Simulation summary

monoclinic MgHgZn3S5 (Cm, monoclinic), neutral Mg-on-Zn antisite (site 2 of 3), 30-atom cell, μi = μi(pure element)
functional: PET-OMat-S (machine-learned potential)
formation enthalpy: -1.25 eV

monoclinic Ge2SeTe (P21/m, monoclinic), sheet, 2 layers thick
functional: revTPSS
remark: doubtful: the cells may differ in a second way, such as a distortion that only some of them made, so their differences needn't come from the stated change
computed minimum direct band gap: 0.466 eV

rhombohedral silver antimony ditelluride(11-20) (R-3m, rhombohedral), 4.4 Å thick layer
functional: revPBE+D3(BJ)
γ_surf: 0.67 J/m²

orthorhombic perovskite scandium orthoaluminate(001), 7.5 Å thick layer
functional: DFT (LDA)
remark: doubtful: it includes the strain energy of another functional's geometry
γ_surf: 2.24 J/m²

WC-type niobium(III) nitride(11-20) (P-6m2, hexagonal), 7.4 Å thick layer
functional: DFT (PBEsol)
WF: 4.14 eV
measured: NbN (phase not stated): work function = 3.92 eV

1T-stannic sulfide, Sb incorporated on the Sn sublattice, sublattice concentration 1/9
functional: DFT (LDA)
remark: doubtful
computed largest Eg near the Fermi energy: 0.240 eV
measured: undoped SnS2 (CdI2 type, P-3m1): band gap = 2.21 eV (single crystal, 300 K, indirect, allowed transitions, optical absorption)

orthorhombic CdAsP (I212121, orthorhombic)
functional: DFT (r2SCAN)
average volume per atom: 23.9 Å³/atom

scrutinyite-type tin(IV) oxide(100), 9.6 Å thick layer
functional: hybrid DFT (HSE06)
computed minimum direct band gap: 2.429 eV
measured: SnO2 (Pbcn): band gap = 3.79 eV (film, (100) face, optical transmittance)

orthorhombic W3Re (Immm, orthorhombic)
functional: MACE-MPA-0 (machine-learned potential)
average volume per atom: 15.7 Å³/atom

hexagonal W4MoN5 (P-6m2, hexagonal)
functional: DFT (r2SCAN)
cell parameter a: 2.858 Å
lattice parameter c: 14.47 Å

trigonal GaAlP2(11-20) (P3m1, trigonal), 3.9 Å thick layer
functional: PBE+D3(BJ)
E_vac − E_VBM: 5.89 eV

orthorhombic PtPdSi2 (Pmc21, orthorhombic), Zn incorporated on the Pt sublattice, 25% Zn doping
functional: DFT (r2SCAN)
density of states within about 0.4 eV of the Fermi energy: 0.273 states/eV per atom

HfTiSi2 (P21/m), (010) surface, 3.7 Å film
functional: DFT (r2SCAN)
density of states within about 0.2 eV of the Fermi energy: 0.590 states/eV per atom

rhombohedral Zn2SSe(11-20) (R3m, rhombohedral), 5.8 Å thick layer
functional: DFT (PBEsol)
mean distance to the closest neighbouring atom: 2.302 Å
extent of the slab's atomic coordinates along the surface normal: 4.320 Å
shortest interatomic distance d_min: 2.248 Å

cubic Na3AgIn2 (Fd-3m, cubic), Au incorporated on the Ag sublattice, sublattice concentration 1/4
functional: DFT (PBEsol)
substitution energy E_sub: -0.55 eV

LaSi2NbO8 (I-4m2), (100) surface, 6.9 Å film
functional: DFT (PBEsol)
mean distance to the closest neighbouring atom: 1.730 Å
extent of the slab's atomic coordinates along the surface normal: 5.991 Å
shortest interatomic distance d_min: 1.581 Å